According to GFN1-xTB (tight binding), Al₃P₂As in #44 has a volume of 21.4 A^3/atom. At the rMS-RPBEl level, ε-triiron nitride shows a volume of 10.1 A^3/atom. In experiments on it, the volume is 10.58 Å³/atom (diffraction). At the GFN1-xTB (tight binding) level, Ga₄AlPAs₄ in #160 (-1.5% equibiaxial strain in (0001)) shows a volume of 22.8 A^3/atom. At the DFT (PBEsol) level, Sc₂RhZn in #225 shows a volume of 17.0 A^3/atom. According to DFT-LDA, marcasite-type iron diselenide in #58 has a volume of 15.5 A^3/atom. Experimentally, FeSe2 (Pnnm) has a volume of 16.52 Å³/atom (198 K, diffraction). At the PET-MAD-S 1.6+D3(BJ) (machine-learned potential) level, KCuAl₂Se₄ in #82 shows a volume of 24.6 A^3/atom. According to r²SCAN-L, Cu₃O in #162 (at 3 GPa) has a volume of 10.7 A^3/atom. According to MS0, Sc2GaAlN4 in C2/m (at 4 GPa) has a volume of 10.0 A^3/atom. At the DFT (r2SCAN) level, Ti₃MoRu₄ in #123 shows a volume of 14.5 A^3/atom. According to MEAM (force field), CsCl-type TiCo (+1% equibiaxial strain in (110)) has a volume of 12.6 A^3/atom. According to WC, Sr₄Zr₃PbO₁₂ in #229 has a volume of 14.2 A^3/atom. At the MACE-MPA-0 (machine-learned potential) level, Ti₂Zn in #194 shows a volume of 16.2 A^3/atom. According to optPBE-vdW, K₅CuSbAs in #160 has a volume of 33.9 A^3/atom. According to DFT (r2SCAN), MgY₃C in #221 (+3% axial strain in the [110] direction) has a volume of 25.3 A^3/atom. At the PET-MAD-S 1.6 (machine-learned potential) level, Al₂InGaAsSb₃ in #38 shows a volume of 29.0 A^3/atom. According to r²SCAN+D4, CuAuGaBO4 in I-4 has a volume of 10.5 A^3/atom. According to DFT (PBEsol), CaMgAu2Al in F222 has a volume of 20.8 A^3/atom. According to PET-OMat-S (machine-learned potential), Al₄Pb in #87 has a volume of 20.5 A^3/atom. According to DFT (PBEsol), chalcopyrite MgSnAs₂ has a volume of 27.5 A^3/atom. According to MACE-MPA-0 (machine-learned potential), double perovskite Ba2ScNbO6 in Fm-3m has a volume of 14.4 A^3/atom. According to MACE-MPA-0 (machine-learned potential), LiAgTa₂O₆ in #146 has a volume of 11.9 A^3/atom. At the DFT (PBEsol) level, Zr₃VCo₂ in #42 shows a volume of 16.2 A^3/atom. According to r²SCAN+SOC, TaVSi₂As₂ in #99 has a volume of 15.2 A^3/atom. According to PET-OMat-S (machine-learned potential), NiAl₇ in #12 has a volume of 15.2 A^3/atom. According to DFT (PBEsol), Cs₂Sr₂PAs in #99 has a volume of 38.5 A^3/atom. At the r²SCAN+D3(BJ)+SOC level, calcium dioxide in #71 shows a volume of 12.5 A^3/atom. At the vdW-DF-cx level, LiTiPdAl in F-43m shows a volume of 14.4 A^3/atom. According to hybrid DFT (HSE06), NbPt2Cu in Pmmm has a volume of 14.8 A^3/atom. According to hybrid DFT (HSE06), LiRuF6 in P312 has a volume of 12.4 A^3/atom. According to r²SCAN-L, Zr₂N₂Te in #194 (at 15 GPa) has a volume of 15.3 A^3/atom. According to DFT-LDA, ordered Hf₀.₂₅Zr₀.₇₅C in #221 has a volume of 12.3 A^3/atom. At the hybrid DFT (HSE06) level, B19 MoIr in Pmma (-3% uniaxial strain along [001]) shows a volume of 14.3 A^3/atom. In the lab, unstrained MoIr (Pmma) shows a volume of 14.64 Å³/atom (diffraction).